C6H4Cl2CuN2 (P21/c): theory against experiment

Volume. Calculations give 13.03 Å³/atom with r2SCAN+rVV10. Measurements give 13.67 Å³/atom (298 K, diffraction).